DFT results

Y12Bi3AsO28 (space group C2/m), (30-1) slab / r²SCAN / ionization potential: 5.96 eV
PtTl (space group P6_3/mmc) / r²SCAN / density: 15.18 g/cm³ / energy above competing phases: -42 meV/atom / states at Fermi level: 0.29 per eV per atom
Cs2AgF4 (space group Cmce) / r²SCAN (remark: the magnetic order is undecided) / net magnetic moment: 0.14 μB per atom [measured: saturation moment per atom 0.1286 μB (saturation magnetization)]
CuGe2P3 (space group Cc) / r2SCAN+rVV10 / net magnetic moment: 0.00 μB per atom
LaAs5 (space group P2_1/m), (100) slab / r²SCAN / surface energy: 0.24 J/m²
Ba4CaCuSi8B4O28 (space group Fmm2) / r²SCAN / bulk modulus: 94 GPa
Mg16Ga8AsP7N32 (space group Cm), (010) slab / r²SCAN / surface energy: 2.83 J/m²
Sc2Te (space group Pnma) / r²SCAN / formation energy: -0.92 eV per atom